CdSe2Zn in Pmc21 by HSE12s → calculated smallest direct gap 1.966 eV; vs experimental value: CdSe2Zn (alloy, F-43m): band gap 2.1 eV (experimental value quoted from Adachi's 2009 compilation)
GaBNP in Pmc21 by vdW-DF2 → calculated smallest direct gap 0.453 eV
AsIn5Sb4 in I-4 by HSE12 → calculated smallest direct gap 0.452 eV
Al3Ga5P8 in R3m by DD-RSH-CAM → calculated smallest direct gap 2.741 eV
Pb6SSe5 in C2/m by r2SCANh → calculated smallest direct gap 0.914 eV
cubic BaO3Zr in Pm-3m, -1% uniaxial strain along [001] by B3PW91 → calculated smallest direct gap 5.173 eV; vs experimental value: unstrained BaO3Zr (cubic perovskite, Pm-3m): smallest direct gap 5.3 eV (Γ-Γ)
CdO3Sn in R3c by DFT-HSE06 → calculated smallest direct gap 2.469 eV; vs experimental value: CdO3Sn (Pnma): optical gap 3.0 eV (at an unstated temperature)
CdMgP4Si2 in I-4 by HISS → calculated smallest direct gap 2.390 eV
Y2Ga2AlN5 in R-3m, on the lattice of Y2Sc2AlN5 by RS-DDH → calculated smallest direct gap 2.405 eV
cinnabar (HgS) in P3221, +1.5% uniaxial strain along [0001] by GW (G0W0@HSE06) → calculated smallest direct gap 2.681 eV; vs experimental value: unstrained HgS (α (cinnabar, hexagonal), P3121): band gap 2.0 eV
CaPb2SnTe4 in P2/m by AM05 → calculated smallest direct gap 0.551 eV
InLaSe2 in Pmn21 by DFT-HSE06 → calculated smallest direct gap 1.724 eV, hole mass (harmonic mean over directions) 0.283 m_e, shear modulus (Hill average) 30.57 GPa, Young's modulus (Hill average) 76.64 GPa, Poisson's ratio (Hill average) 0.253, longitudinal speed of sound in a polycrystal 3.816 km/s
CMgN2 in R-3m by WC → calculated smallest direct gap 1.008 eV
AuK3O2Rb2Te in Pmm2, on the lattice of Rb2K3AgO2Te by DFT-HSE06 → calculated smallest direct gap 2.543 eV
Cu2BrI in P42cm by DFT (LDA) → calculated smallest direct gap 1.674 eV
K2Mg2O7Si2 in P-31m by TM → calculated smallest direct gap 5.287 eV
B3P2Sb in P3m1, +0.75% biaxial strain in the (0001) plane by sX-LDA → calculated smallest direct gap 1.784 eV
KO5PZr in C2/c, on the lattice of AgZrPO5 by DFT-HSE06 → calculated smallest direct gap 5.711 eV
InLi5O4 in C2/m by LC-ωPBE → calculated smallest direct gap 9.183 eV
HfLiRhSi in F-43m by DFT-PBEsol → calculated smallest direct gap 2.109 eV
BaZnOTe in P63mc by GW (G0W0@r2SCAN) → calculated smallest direct gap 3.345 eV
GeLi2Se3 in Imm2, +1% biaxial strain in the (001) plane by rSCAN → calculated smallest direct gap 0.957 eV
Sr2GeTe2F2 in P-4m2 by LC-ωPBE → calculated smallest direct gap 5.784 eV
Al2AsP in Pmc21 by DD-RSH-CAM → calculated smallest direct gap 2.545 eV